When PbTiO3 (P4mm) is measured, the volume is 12.68 Å³/atom (298 K, diffraction). PBE predicts that PbTiO3 in Amm2 has a cell volume per atom of 13.0 Å^3/atom.

PBE gives AlNbO4 in P-4m2 a cell volume per atom of 10.1 Å^3/atom.

Experiment gives AgTcO4 (I41/a) at ambient pressure a volume of 13.84 Å³/atom (100 K, diffraction). PET-OMat-S (machine-learned potential) predicts that scheelite-type AgTcO4 in I4_1/a (at 3 GPa) has a cell volume per atom of 13.5 Å^3/atom.

In the lab, OsSe2 (Pa-3) shows a volume of 17.52 Å³/atom (diffraction). PET-OMat-S+D3(BJ) (machine-learned potential) gives OsSe2 in Pnnm a cell volume per atom of 18.5 Å^3/atom.

WC predicts that NaLiCl2 in P4/mmm (ε_biax = -1.5% in the (001) plane) has a cell volume per atom of 19.3 Å^3/atom.

GFN1-xTB (tight binding) gives Ga3AlAs4 in P3m1 a cell volume per atom of 23.4 Å^3/atom.

Experiment gives YS (Fm-3m) a volume of 20.65 Å³/atom (diffraction). WC predicts that rock-salt YS in Fm-3m has a cell volume per atom of 20.3 Å^3/atom.

PET-OMat-S (machine-learned potential) predicts that AgLiS in Cmcm (remark: doubtful: it relaxed to a cell whose proportions differ from the given one's by over 8%) has a cell volume per atom of 20.2 Å^3/atom.

PBEsol gives HfTi4V2N7 in R3m (ε_biax = -1.5% in the (0001) plane) a cell volume per atom of 9.2 Å^3/atom.

SevenNet-0 (machine-learned potential) predicts that AuCuV2Se4 in P-6m2 (at 15 GPa) has a cell volume per atom of 15.6 Å^3/atom.

PBE+D3(BJ) predicts that BiVS4 in P-6m2 has a cell volume per atom of 20.0 Å^3/atom.

PET-OMat-S (machine-learned potential) gives SrAl2HfO6 in Imm2 (at 3 GPa) a cell volume per atom of 10.4 Å^3/atom.

PET-OMat-S (machine-learned potential) gives Cu6InSn in Pmm2 a cell volume per atom of 15.4 Å^3/atom.

PBE gives Cu5NiO8 in R-3m a cell volume per atom of 10.3 Å^3/atom.

rev-vdW-DF2 predicts that PbReSe4 in P3m1 (at 0.5 GPa) has a cell volume per atom of 23.4 Å^3/atom.

SevenNet-0 (machine-learned potential) gives CsTlPb2F6 in R3 a cell volume per atom of 22.5 Å^3/atom.